HfPtSSe3 (P3m1), I substituting for Se (site 1 of 3), 1 in 12 by PBE+D3(BJ) → unit-cell edge length a 3.696 Å, cell parameter along the c axis 11.30 Å, average nearest-neighbor distance at the 3-coordinate dopant site 2.699 Å, atomic volume change ΔΩ/Ω0 1.329 %
kyanite (Al₂SiO₅) (P-1, triclinic) by r²SCAN+rVV10 → theoretical widest gap in the density of states around EF 6.204 eV, theoretical E_gap (HOMO-LUMO) 6.204 eV [experiment: band gap = 9.4 eV (kyanite, 300 K, normal-incidence specular reflectance)]
ScNbO₄ (P2₁, monoclinic), neutral O monovacancy (V_O) (next to 1 Nb), 24-atom cell, μi = μi(pure element) by PBE → ΔEf 5.10 eV
MgZnO₂ (R3m, rhombohedral), (11-20) slab, film 6.5 angstroms in thickness by PBE → conduction band minimum below the vacuum level 3.49 eV
sinoite (Si₂N₂O), Se substitutional on N (Se_N), substituted fraction x = 1/12 by PBE → net spin magnetization integrated over the cell 1 Bohr magnetons, largest on-site spin moment 0.230 Bohr magnetons
SiSn (Imm2) by PET-OMat-S (machine-learned potential) → formation energy per atom 0.20 eV per atom
Al₅GaN₆ (P31m, trigonal), (10-10) slab, film 14.1 angstroms in thickness by PBEsol → conduction band minimum below the vacuum level 2.95 eV
CaPdPb (P-62m, hexagonal) by PBEsol → unit-cell edge length a 7.901 Å, cell parameter along the c axis 3.760 Å [experiment: a = 7.845, c = 3.883 Å (diffraction)]
MgPbCSe (R3m, rhombohedral), (11-20) slab, film 3.9 angstroms in thickness by vdW-DF-C09 (remark: doubtful: it includes the strain energy of another functional's geometry) → E_surf 0.64 J/m2
wurtzite InN (P63mc), (11-20) surface, 7.1 Å film by PBEsol → conduction band minimum below the vacuum level 4.88 eV [experiment: InN (P63mc): electron affinity = 5.8 eV (approximate)]
vacancy-ordered double perovskite Rb2SnBr6, substitutional K on the Rb site, 1 in 8 by HSE06 → theoretical E_gap (HOMO-LUMO) 2.367 eV
stishovite (SiO₂) (P4₂/mnm, tetragonal), neutral interstitial H atom (Hᵢ), 24 atoms per supercell by PBEsol → greatest distance moved by any host atom 0.202 Å
InGaAlAs₃ (Pm, monoclinic), Pb substitutional on Al (Pb_Al) (site 1 of 2), substituted fraction x = 1/4 by AM05 → theoretical E_gap (HOMO-LUMO) 0.000 eV
MgAg (Pm-3m, cubic), (110) slab, film 11.4 angstroms in thickness by LDA → vacuum work function 4.27 eV
cubic Cs₂ZrI₆, (111) slab, film 20.0 angstroms in thickness by WC → theoretical minimum direct energy gap 1.760 eV
WMoS4 (P-3m1), Bi substituting for Mo, 1 in 8 by PBE+D3(BJ) → largest on-site spin moment 0.189 Bohr magnetons
NaSn₂ (Fmmm, orthorhombic), (100) slab, film 4.7 angstroms in thickness by PBEsol → vacuum work function 3.66 eV
GaAl₅Sb₆ (Cm, monoclinic) by PBEsol → unit-cell edge length a 16.13 Å, lattice parameter b 4.340 Å, cell parameter along the c axis 10.36 Å
CrMnP2S6 (C2), sheet, 2 layers by rev-vdW-DF2 → vacuum work function 4.68 eV
Al3InSb3As (R3m) by PBEsol → formation energy per atom -0.14 eV per atom
A15 V₃Ge by PBEsol → unit-cell edge length a 4.703 Å [experiment: a = 4.77 Å (powder)]
Li8SrCaB4O12 (P2/m) by r2SCAN (remark: doubtful: it includes the strain energy of another functional's geometry) → ΔH_mix relative to Li₄CaB₂O₆ (Pnnm) and Li₄SrB₂O₆ (Pnnm) 3.323 meV/atom
KPd₂O₃ (R-3m, rhombohedral), neutral K monovacancy (V_K), 24-atom cell, μi = μi(pure element) by SevenNet-l3i5 (machine-learned potential) → ΔEf 3.06 eV
rhombohedral graphite (C) (R-3m, rhombohedral), two-dimensional (2D) nanosheet, 4 ML by HSE03 → theoretical VBM–CBM gap 0.00 eV [experiment: C (graphene): band gap = 0.0 eV (monolayer, large-area graphene, zero-gap)]